cadmoselite (CdSe), biaxially strained by +2% in the (10-10) plane, cell otherwise fixed by LMBJ => calculated minimum vertical band gap 1.864 eV [experimental value: unstrained CdSe (hexagonal, P63mc): band gap = 1.7 eV]
PbZnLi2O4 (space group #121), lattice parameters set to Li2CdPbO4 values by TASK => calculated minimum vertical band gap 1.435 eV
CuLaS2 (space group #156), under 1 GPa by r2SCANh => calculated minimum vertical band gap 2.844 eV
AlGaCaS4 (space group #125) by HSE => calculated minimum vertical band gap 3.756 eV
ZrTiO4 (space group #26) by r²SCAN => calculated minimum vertical band gap 3.517 eV [experimental value: ZrTiO4 (alloy, Pbcn): band gap = 3.65 eV (diffuse reflectance at room temperature)]
NaRbBr2 (space group #166) by r2SCAN0+SOC => calculated minimum vertical band gap 6.190 eV
Zn3Be2S2Te3 (space group #160) by GGA-PBEsol => calculated minimum vertical band gap 0.685 eV
SrRbCO3F (space group #187), biaxially strained by +2% in the (10-10) plane, cell otherwise fixed by HSE => calculated minimum vertical band gap 5.822 eV
Ta2AlLaO8 (space group #44) by HSE => calculated minimum vertical band gap 4.734 eV
TaLuO4 (space group #88), lattice parameters set to LuVO4 values by r2SCAN+D3(BJ) => calculated minimum vertical band gap 5.066 eV
InNaCs2H6 (space group #225) by OFR2 => calculated minimum vertical band gap 1.988 eV
SnSc4O8 (space group #12) by B3LYP => calculated minimum vertical band gap 5.579 eV
La4Si3GeO14 (space group #6) by HSE => calculated minimum vertical band gap 6.303 eV
Ga5P3Sb2 (space group R3m), +2% biaxial strain in the (11-20) plane by HISS => calculated minimum vertical band gap 0.391 eV, energy relative to the unstrained structure 10.29 meV atom⁻¹, avg. in-plane stress (+ = tension) 3.450 GPa
SnGeO4 (space group #47), uniaxial ε_[100] = +4.5%, ε⊥ = 0 by HSE => calculated minimum vertical band gap 2.078 eV, energy relative to the unstrained structure 30.01 meV atom⁻¹, tension-positive uniaxial stress 18.85 GPa
MgHfN2 (space group I41/amd) by WC => calculated minimum vertical band gap 0.692 eV